At the hybrid DFT (HSE06) level, the (11-20) surface of KO3Br [R3m] (18.1 Å film) shows a theoretical E$_{g}$^dir of 5.582 eV.
According to DFT-PBE, a (10-10) film of GaN (about 11 Å thick, with Sc for the outermost Ga) has a theoretical E$_{g}$^dir of 1.279 eV.
According to HSEsol, SnZnSb$_{2}$ [I-42d] has a theoretical E$_{g}$^dir of 0.508 eV. When it is measured, the band gap is 0.4 eV (chalcopyrite, 298 K).
At the GLLB-SC level, GaAlN$_{2}$(11-20) [P3m1] (7.9 Å film) shows a theoretical E$_{g}$^dir of 4.310 eV.
At the PBEsol+D3(BJ) level, antifluorite Mg$_{2}$Ge (remark: doubtful: the gap is so narrow that the bands may be crossed or inverted) shows a theoretical E$_{g}$^dir of 1.260 eV. As measured, it has a smallest direct gap of 1.64 eV.
At the hybrid DFT (HSE06) level, TiSiN$_{2}$O(010) [Cc] (5.8 Å film) shows a theoretical E$_{g}$^dir of 3.149 eV.
According to DFT (LDA), a sheet of 2H-SnS$_{2}$ [P-3m1] (4 layers) has a theoretical E$_{g}$^dir of 1.583 eV. As measured, bulk SnS2 (CdI2 type, P-3m1) has a smallest direct gap of 2.88 eV (single crystal, forbidden direct transitions, optical absorption).
According to WC, alpha-quartz SiO$_{2}$(0001) [P3$_{2}$21] (9.1 Å film) has a theoretical E$_{g}$^dir of 3.824 eV. When bulk SiO2 (P42/mnm) is measured, the optical gap is 8.75 eV (single crystal, 290 K, optical absorption threshold).
At the hybrid DFT (HSE06) level, AgO$_{4}$I(100) [I-42m] (5.2 Å film) shows a theoretical E$_{g}$^dir of 2.600 eV.
At the hybrid DFT (HSE06) level, AlGaAs$_{2}$(11-20) [R3m] (6.0 Å film) shows a theoretical E$_{g}$^dir of 1.082 eV.
According to DFT-PBE, beta-Sn$_{3}$N$_{4}$ [P6$_{3}$/m] has a theoretical E$_{g}$^dir of 0.165 eV. In the lab, Sn3N4 (γ, spinel, Fd-3m) shows a band gap of 1.6 eV (direct, approximate).
At the PW91 level, a sheet of AgBP$_{2}$S$_{6}$ [C2] (2 layers) shows a theoretical E$_{g}$^dir of 1.148 eV.
According to LDA (VWN), YCl$_{3}$ [C2/m] has a theoretical E$_{g}$^dir of 4.415 eV.
According to rSCAN, 4H-Ge(0001) [P6$_{3}$/mmc] (6.7 Å film, hydrogen-capped) has a theoretical E$_{g}$^dir of 0.823 eV.
According to DFT-PBE, B1 AlN(001) (8.1 Å film) has a theoretical E$_{g}$^dir of 3.281 eV. When AlN (F-43m) is measured, the smallest direct gap is 5.93 eV (film, spectroscopic ellipsometry).
According to DFT (LDA), Ga$_{2}$InSbAs$_{2}$(11-20) [P3m1] (6.4 Å film) has a theoretical E$_{g}$^dir of 0.567 eV.
At the hybrid DFT (HSE06) level, KHS(010) [P2$_{1}$/m] (12.2 Å film) shows a theoretical E$_{g}$^dir of 4.220 eV.
According to HSE06@PBE, a sheet of Sn3S5Se [R3] (2 layers) has a theoretical E$_{g}$^dir of 2.144 eV.
According to DFT-PBEsol, Zn$_{3}$Cd$_{2}$S$_{3}$Te$_{2}$(11-20) [R3m] (4.1 Å film) has a theoretical E$_{g}$^dir of 2.507 eV.
At the DFT-PBE level, Ga$_{2}$InAsSb$_{2}$(11-20) [P3m1] (4.4 Å film) shows a theoretical E$_{g}$^dir of 1.382 eV.
At the hybrid DFT (HSE06) level, the (010) surface of MgGeP2 [Pna21] (4.1 Å film) shows a theoretical E$_{g}$^dir of 2.329 eV. Measurements on bulk MgGeP2 (sphalerite, F-43m) find a band gap of 2.0 eV.
At the DFT-PBEsol level, InSc$_{2}$YN$_{4}$(100) [I-4m2] (9.2 Å film) shows a theoretical E$_{g}$^dir of 0.986 eV.
According to HSE06@PBE, InBr$_{3}$ [C2/m] has a theoretical E$_{g}$^dir of 3.695 eV.
At the DFT-PBE level, the (11-20) surface of SrAgAs [P63/mmc] (4.4 Å film) shows a theoretical E$_{g}$^dir of 0.640 eV.